GFN1-xTB (tight binding) predicts that zinc-blende indium monoarsenide (+2.4% equibiaxial strain in (111)) has a V/N of 28.8 A^3/atom. Experiment gives unstrained InAs (F-43m) a volume of 27.79 Å³/atom (diffraction).
CHGNet 0.3.0 (machine-learned potential) predicts that ordered In0.375Al0.625Sb in Cm (+2% equibiaxial strain in (010)) has a V/N of 32.6 A^3/atom.